formula & space group & system & functional & average volume per atom [A^3/atom] & expt. \\
\hline
triclinic C$_8$H$_6$O$_4$ & No. 2 & - & r2SCAN+D3(BJ) & 9.2 & volume = 9.85 Å³/atom (298 K, diffraction) \\
trigonal SnMn$_2$F$_6$ & No. 162 & - & MACE-MPA-0 (machine-learned potential) & 16.2 & - \\
monoclinic C$_6$H$_{10}$F$_6$N$_2$Si & No. 13 & - & LDA & 8.7 & volume = 9.40 Å³/atom (100 K, diffraction) \\
tetragonal Os$_4$Pt$_5$ & No. 139 & - & TM & 14.5 & - \\
tetragonal MgZrF$_6$ (magnesium hexafluorozirconate) & No. 123 & P4/mmm order with 33% unlike pairs & PBEsol & 16.8 & - \\
rhombohedral SrBiFeNbO$_6$ & No. 146 & - & HSE06 & 13.3 & - \\
tetragonal Nb$_5$Te$_4$ & No. 87 & +3% uniaxial strain along [001] & PBEsol & 21.4 & unstrained Nb5Te4 (I4/m): volume = 21.63 Å³/atom (diffraction) \\
CaMgPd2Si2 & P-3m1 & - & PBEsol & 17.8 & - \\
V2Mn3CoGe2 & R3m & - & PBEsol & 11.4 & - \\
monoclinic Mg$_4$Bi$_3$SbO$_{14}$ & No. 12 & - & SevenNet-l3i5 (machine-learned potential) & 12.8 & - \\
rhombohedral Rb$_2$K$_2$CdP$_2$ & No. 166 & - & PET-OMat-S (machine-learned potential) & 39.2 & - \\
KSmO2 & R-3m & +1.5% uniaxial strain along [11-20] & CHGNet 0.3.0 (machine-learned potential) & 17.7 & - \\
orthorhombic K$_2$Ga$_2$O$_2$TeS & No. 25 & - & r2SCAN & 23.1 & - \\
hexagonal La$_2$PdAs$_2$ & No. 194 & +3% biaxial strain in the (0001) plane & PET-OMAD-S (machine-learned potential) & 25.0 & - \\
corundum-type In2O3 & R-3c & - & PET-MAD-S 1.6 (machine-learned potential) & 12.7 & volume = 12.61 Å³/atom (diffraction) \\
chalcopyrite copper gallium sulfide & No. 122 & - & HSE06 & 18.9 & volume = 18.72 Å³/atom (diffraction) \\
tetragonal SnSe (tin selenide) & No. 87 & at 1 GPa & r2SCAN & 32.1 & SnSe (Fm-3m) at ambient pressure: volume = 27.27 Å³/atom (diffraction) \\
NiAs-type chromium monotelluride & - & - & MACE-MPA-0 (machine-learned potential) & 23.3 & volume = 21.31 Å³/atom (diffraction) \\
HfSnO4 & Pmn21 & - & r2SCAN+rVV10 & 12.2 & - \\
cubic USi$_3$ (uranium trisilicide) & No. 221 & +1% biaxial strain in the (001) plane & r2SCAN+rVV10 & 16.2 & unstrained USi3 (Pm-3m): volume = 16.36 Å³/atom (diffraction) \\
La2Ir3PdSi4 & P-4m2 & - & PBEsol & 17.5 & - \\
In3BP4 & Imm2 & -2.4% biaxial strain in the (001) plane & PBEsol & 21.9 & - \\
CoV & Pm-3m & -1% uniaxial strain along [110] & MEAM (force field) & 11.3 & - \\
cubic NbRh$_2$Zn & No. 225 & - & vdW-DF2 & 16.1 & - \\